Calculated properties

fluorite magnesium difluoride in Fm-3m | BLYP | GH: 48.24 GPa | Young's modulus E in the Hill approximation: 126.9 GPa | elastic stiffness constant C11: 273.1 GPa | elastic stiffness constant C12: 35.38 GPa | elastic stiffness constant C44: 23.62 GPa [measured: MgF2 (P42/mnm): shear modulus = 53.9 GPa, Young's modulus = 138 GPa (298 K)]
rock-salt ScSe in Fm-3m | MACE-MPA-0 (machine-learned potential) | GH: 38.41 GPa | Young's modulus E in the Hill approximation: 97.94 GPa | elastic stiffness constant C11: 187.2 GPa | elastic stiffness constant C12: 15.12 GPa | elastic stiffness constant C44: 20.85 GPa | νH: 0.275
Sr2HfNbO6 in P4/mmm | SevenNet-l3i5 (machine-learned potential) | GH: 72.81 GPa | Young's modulus E in the Hill approximation: 190.5 GPa | elastic stiffness constant C11: 329.4 GPa | elastic stiffness constant C12: 88.98 GPa | elastic stiffness constant C13: 87.72 GPa | elastic stiffness constant C33: 302.0 GPa
Ca6SiGeN2 in Fm-3m | MACE-MPA-0 (machine-learned potential) | GH: 31.11 GPa | Young's modulus E in the Hill approximation: 76.31 GPa | elastic stiffness constant C11: 75.12 GPa | elastic stiffness constant C12: 32.13 GPa | elastic stiffness constant C44: 39.86 GPa | νH: 0.226
Rb3K3Au2O2 in P-4m2 | SevenNet-l3i5 (machine-learned potential) | GH: 9.80 GPa | Young's modulus E in the Hill approximation: 24.85 GPa | elastic stiffness constant C11: 35.59 GPa | elastic stiffness constant C12: 9.16 GPa | elastic stiffness constant C13: 8.91 GPa | elastic stiffness constant C33: 35.42 GPa
Mg3B5C in Amm2 | PET-OMAD-S (machine-learned potential) | GH: 137.9 GPa | Young's modulus E in the Hill approximation: 322.9 GPa
AgNiCu2 in P4mm | SevenNet-l3i5 (machine-learned potential) | GH: 39.64 GPa | Young's modulus E in the Hill approximation: 108.3 GPa | elastic stiffness constant C11: 207.1 GPa | elastic stiffness constant C12: 87.02 GPa | elastic stiffness constant C13: 119.6 GPa | elastic stiffness constant C33: 150.0 GPa
Sn5Bi in R-3m | PET-OMat-S (machine-learned potential) | GH: 9.42 GPa | Young's modulus E in the Hill approximation: 25.83 GPa | elastic stiffness constant C11: 40.06 GPa | elastic stiffness constant C12: 24.57 GPa | elastic stiffness constant C13: 43.57 GPa | elastic stiffness constant C33: 72.87 GPa
In3As2Sb in I-4m2 | r2SCAN | GH: 25.38 GPa | Young's modulus E in the Hill approximation: 65.49 GPa | elastic stiffness constant C11: 91.93 GPa | elastic stiffness constant C12: 24.24 GPa | elastic stiffness constant C13: 40.37 GPa | elastic stiffness constant C33: 73.87 GPa
GaAlN2 in R3m | PET-OMat-S (machine-learned potential) | GH: 114.9 GPa | Young's modulus E in the Hill approximation: 284.1 GPa | elastic stiffness constant C11: 365.3 GPa | elastic stiffness constant C12: 103.0 GPa | elastic stiffness constant C13: 71.83 GPa | elastic stiffness constant C33: 394.9 GPa
Zn4TeO7 in F-43m | PET-MAD-S 1.6 (machine-learned potential) | GH: 33.49 GPa | Young's modulus E in the Hill approximation: 93.02 GPa | elastic stiffness constant C11: 159.5 GPa | elastic stiffness constant C12: 129.6 GPa | elastic stiffness constant C44: 56.97 GPa | νH: 0.389
LiPd2Si in Fm-3m | PET-OMAD-S (machine-learned potential) | GH: 34.46 GPa | Young's modulus E in the Hill approximation: 96.15 GPa | elastic stiffness constant C11: 164.4 GPa | elastic stiffness constant C12: 147.1 GPa | elastic stiffness constant C44: 78.21 GPa | νH: 0.395
Ir5CoSi2Ge in Pm | MACE-MPA-0 (machine-learned potential) | GH: 71.09 GPa | Young's modulus E in the Hill approximation: 195.6 GPa | νH: 0.376 | vL (polycrystal): 4.806 km s⁻¹ | isotropic aggregate VS: 2.146 km s⁻¹ | θD from elastic constants: 301.0 K
WMo3N4 in P-6m2 | SevenNet-0 (machine-learned potential) | GH: 106.7 GPa | Young's modulus E in the Hill approximation: 291.5 GPa | elastic stiffness constant C11: 496.4 GPa | elastic stiffness constant C12: 314.1 GPa | elastic stiffness constant C13: 227.9 GPa | elastic stiffness constant C33: 757.6 GPa
In2AlNP2 in P3m1 | PBEsol | GH: 36.45 GPa | Young's modulus E in the Hill approximation: 95.84 GPa | elastic stiffness constant C11: 138.9 GPa | elastic stiffness constant C12: 61.17 GPa | elastic stiffness constant C13: 52.04 GPa | elastic stiffness constant C33: 169.0 GPa
Hf3ZrN4 in Cmmm | MACE-MPA-0 (machine-learned potential) | GH: 129.2 GPa | Young's modulus E in the Hill approximation: 334.8 GPa | νH: 0.295 | vL (polycrystal): 6.083 km s⁻¹ | isotropic aggregate VS: 3.280 km s⁻¹ | θD from elastic constants: 478.9 K
hcp Ni in P63/mmc | EAM (force field) | GH: 79.61 GPa | Young's modulus E in the Hill approximation: 205.1 GPa | energy relative to the face-centred cubic (fcc) structure: 20.44 meV/atom | νH: 0.288 | vL (polycrystal): 5.427 km s⁻¹ | isotropic aggregate VS: 2.961 km s⁻¹ [measured: Ni (Fm-3m): shear modulus = 80 GPa, Young's modulus = 200 GPa (annealed), longitudinal speed of sound = 5.6 km/s (approximate), transverse speed of sound = 2960 m/s (from measured elastic properties); Ni (phase not stated): Poisson's ratio = 0.31 (298 K, typical handbook value, wrought metal)]
Al3SbAs2 in P3m1 | PET-OMat-S+D3(BJ) (machine-learned potential) | GH: 35.04 GPa | Young's modulus E in the Hill approximation: 89.18 GPa | elastic stiffness constant C11: 117.2 GPa | elastic stiffness constant C12: 40.90 GPa | elastic stiffness constant C13: 35.38 GPa | elastic stiffness constant C33: 130.3 GPa
Al2PAs in Pmn21 | LDA | GH: 43.98 GPa | Young's modulus E in the Hill approximation: 112.0 GPa
YScN2 in P-4m2 | MACE-MPA-0+D3(BJ) (machine-learned potential) | GH: 30.12 GPa | Young's modulus E in the Hill approximation: 83.67 GPa | elastic stiffness constant C11: 175.7 GPa | elastic stiffness constant C12: 86.82 GPa | elastic stiffness constant C13: 116.0 GPa | elastic stiffness constant C33: 140.8 GPa
KBH8O7 in P-1 | MACE-MPA-0+D3(BJ) (machine-learned potential) | GH: 6.17 GPa | Young's modulus E in the Hill approximation: 16.86 GPa | νH: 0.366
galena (lead monosulfide) in Fm-3m | r2SCAN | GH: 32.36 GPa | Young's modulus E in the Hill approximation: 81.89 GPa | elastic stiffness constant C11: 139.3 GPa | elastic stiffness constant C12: 17.67 GPa | elastic stiffness constant C44: 20.61 GPa [measured: shear modulus = 33 GPa (cubic, polycrystal, 293 K), Young's modulus = 70.2 GPa (300 K, ultrasonic pulse-echo), C11 = 127 GPa (rock salt, 300 K), C12 = 29.8 GPa (cubic), C44 = 24.8 GPa (300 K)]
LuYCu6 in R-3m | MACE-MPA-0 (machine-learned potential) | GH: 28.55 GPa | Young's modulus E in the Hill approximation: 76.48 GPa | elastic stiffness constant C11: 150.3 GPa | elastic stiffness constant C12: 71.14 GPa | elastic stiffness constant C13: 53.06 GPa | elastic stiffness constant C33: 90.60 GPa
zinc-blende boron monophosphide | r2SCAN+D3(BJ) | GH: 176.6 GPa | Young's modulus E in the Hill approximation: 395.6 GPa | elastic stiffness constant C11: 367.0 GPa | elastic stiffness constant C12: 76.56 GPa | elastic stiffness constant C44: 201.3 GPa [measured: shear modulus = 136 GPa, Young's modulus = 362 GPa (polycrystal, nanoindentation), C11 = 354 GPa (single crystal, picosecond interferometry at room temperature), C12 = 100 GPa (zincblende, 298 K, Brillouin scattering), C44 = 190 GPa (single crystal, picosecond interferometry at room temperature)]